WC run on AlSb in F-43m, -3% uniaxial strain along [111], other dimensions held finished: calculated band gap = 0.84 eV [measured: unstrained AlSb (sphalerite, F-43m): band gap = 1.6 eV (298 K)]
PBEsol run on Al3GaO6 in R-3, -1% biaxial strain in the (0001) plane finished: lattice constant a = 4.782 Å, lattice constant c = 26.44 Å, density = 4.693 g/cm³, mean distance to the nearest neighbour = 1.858 Å, shortest distance from Al to its first shell of neighbours = 1.842 Å, longest distance from Al to its first shell of neighbours = 1.982 Å
HSE06@PBE run on Li2NbO6Ta in #38, +4.5% isotropic strain within the (100) plane finished: calculated smallest direct gap = 5.508 eV
PBEsol run on HfN6Nb2V3 in #156, uniaxial [11-20] strain of -1% finished: density of states within about 0.4 eV of the Fermi level = 0.385 states/eV per atom
PBE run on Al2CoPt in #123, fixed CoNiAl2 cell finished: net magnetic moment = 0.18 μB per atom
PBEsol run on Cd3HgTe4 in P3m1, +1% biaxial strain in the (0001) plane finished: volume = 34.8 Å³ per atom
PBE+D3 run on CdTe2Zn in #31, -1% isotropic strain within the (001) plane finished: volume = 30.9 Å³ per atom
WC run on InBeP in P4/nmm finished: calculated band gap = 0.00 eV
r2SCAN run on pyrite-type PdSe2, +0.75% isotropic strain within the (110) plane finished: density = 7.196 g/cm³, mean distance to the nearest neighbour = 2.465 Å, shortest distance from Pd to its first shell of neighbours = 2.606 Å, longest distance from Pd to its first shell of neighbours = 2.638 Å, strain normal to the (110) plane = -0.933 % [measured: unstrained PdSe2 (distorted pyrite-type orthorhombic, Pbca): density = 6.77 g/cm³]
MACE-MPA-0 (machine-learned potential) run on AlGaO6Sc2 in #8 finished: bulk modulus = 156 GPa
PBE run on NbO6RuSr2 in #87, +0.8% isotropic strain within the (001) plane finished: density of states within about 0.2 eV of the Fermi level = 0.320 states/eV per atom, spin polarisation near the Fermi level = -81.21 %, largest spin moment on one atom = 0.792 μB
PBE+D3(BJ) run on MoS2Se6W3 in #6 finished: lattice constant a = 5.620 Å, lattice constant b = 3.248 Å, lattice constant c = 12.66 Å, density = 8.515 g/cm³, mean distance to the nearest neighbour = 2.490 Å, β of the conventional cell = 90.02 °
HSE06 run on Ga4P3As in P-4m2 finished: calculated band gap = 2.11 eV [measured: GaP0.75As0.25 (alloy, F-43m): band gap = 2.12 eV (300 K, indirect, single-crystal epitaxial film, optical measurement)]
PBE run on PtS2, 2D slab, fixed PtSe2 cell finished: electron affinity = 4.87 eV
r2SCAN+rVV10 run on YIn2AlN4 in P2/m finished: shear modulus (Hill average) = 106.8 GPa, Young's modulus (Hill average) = 266.6 GPa, Poisson's ratio (Hill average) = 0.248, longitudinal speed of sound in a polycrystal = 6.811 km/s, transverse speed of sound in a polycrystal = 3.941 km/s
MACE-MPA-0 (machine-learned potential) run on B20 MnSi in P213, -1.6% biaxial strain in the (001) plane finished: volume = 11.5 Å³ per atom [measured: unstrained MnSi (P213): volume = 11.82 Å³/atom (diffraction)]
r2SCAN run on Se2W, 2D slab finished: ionization potential = 5.34 eV
PBE run on Br8FNTl12 in #83, +3% shear deformation between [001] and [100] finished: calculated band gap = 1.05 eV
PBE+U run on Cu5Gd2Zn2 in #166 finished: net magnetic moment = 1.67 μB per atom
PET-OMat-S (machine-learned potential) run on GaAlSb2 in R3m finished: shear modulus (Hill average) = 29.03 GPa, Young's modulus (Hill average) = 72.43 GPa, elastic constant C11 = 91.29 GPa, elastic constant C12 = 28.61 GPa, elastic constant C13 = 23.44 GPa, elastic constant C33 = 97.18 GPa
SevenNet-0 (machine-learned potential) run on Ba3O9Sn2Zr in #65, -2.25% isotropic strain within the (001) plane finished: volume = 14.5 Å³ per atom
PBEsol run on CLi4O6Zr in #5, fixed Li4TiCO6 cell finished: mean electron effective mass = 1.54 electron masses
PBEsol run on BC8 C, -2.4% isotropic strain within the (110) plane finished: mean electron effective mass = 0.43 electron masses [measured: unstrained C (diamond, Fd-3m): electron mass = 0.386 m_e (single crystal, conductivity, time-resolved cyclotron resonance)]
r2SCAN run on HfMoO4 in #123 (remark: not the ground state) finished: largest spin moment on one atom = 1.777 μB
PBE+U run on LiNa3O7V2 in #20 finished: largest spin moment on one atom = 0.000 μB
GFN1-xTB (tight binding) run on Bi2Te3 in #166, +1% isotropic strain within the (0001) plane finished: volume = 30.4 Å³ per atom [measured: unstrained Bi2Te3 (R-3m): volume = 33.95 Å³/atom (diffraction)]
PBE run on NaFe2S4 in P2/m finished: net magnetic moment = 0.43 μB per atom
rev-vdW-DF2 run on CdS2Sn in #99, at 2 GPa finished: change in volume = -8.086 %
r2SCAN run on Ag2PbS4Zn in #121 (remark: doubtful) finished: density of states within about 0.2 eV of the Fermi level = 0.184 states/eV per atom
GFN1-xTB (tight binding) run on Ag finished: shear modulus (Hill average) = 21.96 GPa, Young's modulus (Hill average) = 61.85 GPa, elastic constant C11 = 130.5 GPa, elastic constant C12 = 103.2 GPa, elastic constant C44 = 30.19 GPa, Poisson's ratio (Hill average) = 0.408 [measured: shear modulus = 28 GPa (fcc), Young's modulus = 82.7 GPa (fcc), C11 = 119 GPa (single crystal), C12 = 92 GPa (fcc), C44 = 46.1 GPa, Poisson's ratio = 0.367 (fcc)]
PBEsol run on Cd5MgSe3Te3 in #156 finished: elastic constant C13 = 30.86 GPa, elastic constant C33 = 71.63 GPa, elastic constant C44 = 11.65 GPa, Poisson's ratio (Hill average) = 0.358, longitudinal speed of sound in a polycrystal = 3.405 km/s, transverse speed of sound in a polycrystal = 1.599 km/s
PBE run on cubic CrLaO3 (remark: not the ground state) finished: largest spin moment on one atom = 2.816 μB [measured: CrLaO3 (orthorhombic perovskite, Pnma): ordered moment = 2.5 μB (for Cr, neutron diffraction)]